DFT results

compound, symmetry, system, functional, remark, result, experiment
Ba2LaNbO6, Fm-3m, -, r2SCAN, -, theoretical energy gap 3.5 eV, -
GeSi11, Cm, -, PBE, -, unit-cell parameter a 12.89 angstrom; lattice constant b 3.889 angstrom; length of lattice vector c 10.99 angstrom; ρ_calc 2.543 g cm⁻³; average distance from each atom to its closest neighbor 2.372 angstrom; lattice parameter β (conventional cell) 115.2 degrees, -
vacancy-ordered double perovskite Cs2HfCl6, -, -, PBE, without LO-TO splitting, highest-frequency Γ mode without LO–TO splitting 313 1/cm, -
orthorhombic YCrO3, -, -, PBEsol, not the ground state, maximum first-shell bond length around oxygen 2.271 angstrom, -
purple gold (AuAl2), -, [001] axis strained uniaxially by -1.5%, PET-OMat-S (machine-learned potential), -, elastic strain energy -0.059 meV atom⁻¹; applied uniaxial stress (σ > 0 for tension) 0.051 GPa, -
AlGaP2, P-4m2, [110] axis strained uniaxially by -2.25%, PBEsol, -, lowest zone-centre optic mode frequency (negative when imaginary) 114.2 1/cm, -
GeSi3O8, Immm, -1.5% biaxial strain in the (010) plane, r2SCAN, -, hole conductivity effective mass (directional harmonic mean) 1.256 m₀; elastic strain energy 9.550 meV atom⁻¹; mean biaxial stress (tension positive) -12.88 GPa, -
Ba2YZn4O8, Cmmm, -, MACE-MPA-0 (machine-learned potential), -, lowest zone-centre optic mode frequency (negative when imaginary) -123.4 1/cm, -
La4SbBi3, Pm-3m, -, PET-MAD-S 1.6 (machine-learned potential), -, longitudinal acoustic velocity (polycrystalline average) 3.133 km/s; polycrystalline transverse sound velocity 1.813 km/s; elastic-constant Debye temperature TD 180.8 K, -
ScNbO4, P-4m2, -, GW (G0W0 from LDA), -, theoretical Eg^dir 3.333 eV, "ScNbO4 (monoclinic wolframite-type, P2/c): band gap = 4.8 eV (powder, UV-vis diffuse reflectance)"
In3P2As, Imm2, -, r²SCANh, -, theoretical energy gap 1.0 eV, -
TiMo2SnTe8, C2/m, -, SevenNet-0 (machine-learned potential), -, volume per atom 31 Å3/atom, -